Li$_{2}$O$_{4}$SrTi (I-42m, tetragonal) was studied in BEEF-vdW, where its B$_{0}$ equals 75 GPa.
CdMg3SeTe3 (P3m1) was studied in GGA-PBEsol, where its B$_{0}$ equals 39 GPa.
Within PET-MAD-S 1.6 (machine-learned potential), ordered In$_{0.8}$Al$_{0.2}$P$_{0.8}$Sb$_{0.2}$ (R3m, rhombohedral) is found to have a B$_{0}$ of 62 GPa.
Within GGA-PBEsol, BeGeN$_{2}$ (I-42d, tetragonal) is found to have a B$_{0}$ of 203 GPa.
Within PET-OMat-S+D3(BJ) (machine-learned potential), N2IBrCl2 (P-1) is found to have a B$_{0}$ of 5 GPa.
O$_{4}$PtTi (I4$_{1}$md, tetragonal) was studied in GGA-PBEsol, where its B$_{0}$ equals 243 GPa.
Within r²SCAN, BaHf$_{2}$O$_{6}$Pb (Imm2, orthorhombic) is found to have a B$_{0}$ of 160 GPa.
C$_{2}$Nb$_{2}$Ti (Immm, orthorhombic) was studied in GGA-PBEsol, where its B$_{0}$ equals 216 GPa.
cadmium(II) selenide (Fm-3m, cubic) was studied in GGA-PBEsol, where its B$_{0}$ equals 72 GPa. Measurements on it find a bulk modulus of 74 GPa (6-coordinate, high-pressure phase).
Within HSEsol, ZnNb2B6 (P6/mmm) is found to have a B$_{0}$ of 275 GPa.
Sr2ZnSi (Amm2) was studied in PET-OMAD-S (machine-learned potential), where its B$_{0}$ equals 33 GPa.
Within Stillinger-Weber (force field), Cd$_{2}$Hg$_{4}$SSe$_{5}$ (Cm, monoclinic) is found to have a B$_{0}$ of 54 GPa.
Within PET-OMAD-S (machine-learned potential), Al$_{7}$AuLa$_{2}$ (P4mm, tetragonal) is found to have a B$_{0}$ of 75 GPa.
Within GGA-PBEsol, KN$_{9}$Na$_{2}$ (C2/m, monoclinic) is found to have a B$_{0}$ of 22 GPa.
B$_{2}$GaSTi$_{4}$ (P-6m2, hexagonal) was studied in MACE-MPA-0 (machine-learned potential), where its B$_{0}$ equals 134 GPa.
CLaLuN$_{2}$O$_{2}$ (P3m1, trigonal) was studied in GGA-PBEsol, where its B$_{0}$ equals 120 GPa.
AgPt$_{5}$Ta$_{2}$ (P4/mmm, tetragonal) was studied in GGA-PBEsol, where its B$_{0}$ equals 275 GPa.
Within PET-OMAD-S (machine-learned potential), C15 Cr$_{2}$Nb (Fd-3m, cubic) is found to have a B$_{0}$ of 178 GPa. Experiment gives Cr2Nb (Fd-3m) a bulk modulus of 229.4 GPa (experiment quoted from Chu et al. 1995).
Within SevenNet-l3i5 (machine-learned potential), Cu2Ga2SeSTe2 (C2) is found to have a B$_{0}$ of 57 GPa.
Within HSEsol, Sc2ZnAl (P4/mmm) is found to have a B$_{0}$ of 85 GPa.
AcInSe2 (R-3m) was studied in PET-OMat-S (machine-learned potential), where its B$_{0}$ equals 32 GPa.
Within GGA-PBEsol, YScSi2O7 (C2) is found to have a B$_{0}$ of 151 GPa.
Within PET-MAD-S 1.6 (machine-learned potential), InN$_{6}$Sc$_{4}$Y (Pm, monoclinic) is found to have a B$_{0}$ of 177 GPa.
Within rVV10, OS$_{2}$Sc$_{2}$ (Cmc2$_{1}$, orthorhombic) is found to have a B$_{0}$ of 102 GPa.